With HSE06, we obtain for the (101) facet of intermetallic MgNb2Rh3 (P4/mmm, #123) (t_film = 11.2 Å) a calculated band gap of 0.00 eV.
Calculations on the (010) facet of indium aluminum nitride (In4AlN5) (Cm, #8) (t_film = 3.4 Å) with PBEsol yield a surface energy of 1.28 J/m2.
With SOGGA11, we obtain for a lead dopant on a silver site (Pb_Ag) in rubidium silver zinc selenide (RbAgZnSe2) (C2/m, #12) (site fraction 1/6) (remark: doubtful: the moment doesn't fit the electron count, so bands are partly filled on this k-mesh) a net spin moment of the cell of 0.695 μB and a largest spin moment on one atom of 0.147 μB.
Calculations on a slab cut parallel to the (110) plane of cesium thallium manganese chloride (Cs2TlMnCl6) (slab thickness of about 8 Å, indexed in the ordered cell, Cl atoms nearest the surface replaced with F) with LDA yield an electron affinity of 4.41 eV.
Calculations on the (11-20) facet of Zr3NbC2N2 (R-3m, #166) (t_film = 4.8 Å) with r2SCAN yield a mean distance to the nearest neighbour of 2.198 Å, a distance between the film's outermost nuclei of 3.226 Å and a shortest distance between two atoms of 2.140 Å.
With HSEsol, we obtain for the (001) facet of intermetallic Fe5Co6Al (Immm, #71) (t_film = 17.9 Å) a net magnetic moment of 2.08 μB/atom.
As measured, undoped PbHfO3 (perovskite, Pbam) has a band gap of 3.4 eV (optical measurement). With r²SCAN+rVV10, we obtain for a nitrogen dopant on an oxygen site (N_O) (next to 3 Hf) in lead hafnium oxide (PbHfO3) (P-1, #2) (site fraction 1/18) a calculated widest gap near the Fermi level of 2.324 eV and a calculated gap between filled and empty levels of 0.000 eV.
With r2SCAN, we obtain for magnesium palladium telluride (MgPd7Te2) (I4/mmm, #139) a density of states within about 0.4 eV of the Fermi level of 0.440 states/eV per atom.
With PBEsol, we obtain for Ca2Ni6GeC (R-3m, #166) a density of states within about 0.4 eV of the Fermi level of 0.507 states/eV per atom.
Calculations on the (010) surface of V3Cu (Cmmm) (7.8 Å film) with r2SCAN yield a density of states within about 0.2 eV of the Fermi level of 1.010 states/eV per atom.
Calculations on hafnium zirconium titanium selenide (Hf2Zr2TiSe10) (Cm, #8) with optPBE-vdW (remark: doubtful: it includes the strain energy of another functional's geometry) yield a formation energy of -1.32 eV/atom.
As measured, undoped BaTiO3 (tetragonal, P4mm) has a band gap of 3.2 eV (approximate). Calculations on a gadolinium dopant on a barium site (Gd_Ba) (site 1 of 2) in barium titanium oxide (BaTiO3) (C2221, #20) (site fraction 1/6) with r²SCANh yield a calculated widest gap near the Fermi level of 2.905 eV and a calculated gap between filled and empty levels of 0.000 eV.
With r2SCAN, we obtain for a 2D form of GeTiSe3 (R-3, #148) (1 layer thick) a density of states within about 0.2 eV of the Fermi level of 0.637 states/eV per atom, a spin polarisation near the Fermi level of 61.91 % and a largest spin moment on one atom of 0.619 μB.
With PBEsol, we obtain for TlAgMnSnBr6 (R3, #146) a density of 5.377 g/cm³, a mean distance to the nearest neighbour of 2.742 Å, a lattice constant a of 7.395 Å, a lattice constant c of 18.89 Å, a mean distance from Tl to its 6 nearest neighbours of 3.254 Å and a mean distance from Ag to its 6 nearest neighbours of 2.884 Å.
Calculations on RbICl6 (R-3m, #166) with LDA yield a mean electron effective mass of 0.31 m_e.
With r2SCAN, we obtain for a neutral vacant magnesium site (Va_Mg) (site 2 of 2) in magnesium titanium hydride (Mg7TiH16) (Fm-3m, #225) (supercell of 24 atoms) a density of states within about 0.4 eV of the Fermi level of 0.114 states/eV per atom, a net spin moment of the cell of 0.819 μB and a largest spin moment on one atom of 0.485 μB.
With GAM, we obtain for the (11-20) surface of Ba2Rh2Zn (R-3m) (8.9 Å film) a work function of 2.54 eV.
With r²SCAN+D4, we obtain for the (010) surface of Zn3SeTe2 (Cc) (18.8 Å film) a surface energy of 0.46 J/m2.
Calculations on a neutral vacant tin site (Va_Sn) (next to 3 Ge and 1 Sn) in Sn3GeSi8 (P3m1, #156) (48-atom supercell, referenced to the pure elements) with AM05 (remark: doubtful: it includes the strain energy of another functional's geometry) yield a formation energy of 1.51 eV.
With HISS, we obtain for a neutral Sr-on-La antisite (site 3 of 3) in SrLa3Ti4O12 (Pmm2) (40-atom cell) a density of states within about 0.4 eV of the Fermi level of 0.264 states/eV per atom.
With Stillinger-Weber (force field), we obtain for cadmium mercury zinc selenide (Cd2HgZn2Se5) (R3m, #160) a bulk modulus of 58 GPa.
With MEAM (force field), we obtain for Co3Pd (P63/mmc) (remark: without LO-TO splitting) a highest zone-center phonon frequency of 332 cm-1.
With LDA, we obtain for the (100) facet of intermetallic PdPb2 (I4/mcm, #140) (t_film = 17.2 Å) (remark: doubtful: it includes the strain energy of another functional's geometry) a surface energy of 0.75 J/m2.
With r²SCAN+rVV10, we obtain for neutral helium at an interstitial site (He_i) in GeC (P63/mmc, #194) (supercell of 36 atoms) a largest shift of a host atom of 0.394 Å.
Measurements on TaGe2 (P6422) find a volume of 15.79 Å³/atom (diffraction). Calculations on C40 TaGe2 with PBEsol yield a volume of 15.8 Å³/atom.
Calculations on a silver dopant on an indium site (Ag_In) (site 2 of 3) in intermetallic MgLa2Zn3In4 (C222, #21) (site fraction 1/12) with PBEsol yield a substitution energy of 0.30 eV.
With PBEsol, we obtain for Zr4C2O (C2/m, #12) a bulk modulus of 179 GPa.
With PBEsol, we obtain for a neutral Sb vacancy (site 1 of 6) in Ga6AlAsSb6 (R3m) (42-atom cell) a density of states within about 0.4 eV of the Fermi level of 0.178 states/eV per atom.
Calculations on scandium gallium fluoride (Sc2GaF9) (P-3m1, #164) with PET-MAD-S 1.6 (machine-learned potential) yield a bulk modulus of 102 GPa.
Calculations on magnesium silver chloride (MgAgCl3) (R-3, #148) with LDA (remark: doubtful) yield a hole mass (harmonic mean over directions) of 2.019 m_e.
Calculations on a silver dopant on a platinum site (Ag_Pt) in intermetallic Mg4IrPtAl2 (P-6m2, #187) (site fraction 1/4) with HSE06 (remark: doubtful) yield a substitution energy of 2.51 eV.
With HISS, we obtain for the (010) facet of lead tin sulfide (Pb2SnS3) (Pmmn, #59) (t_film = 12.4 Å) an ionization energy of 4.77 eV.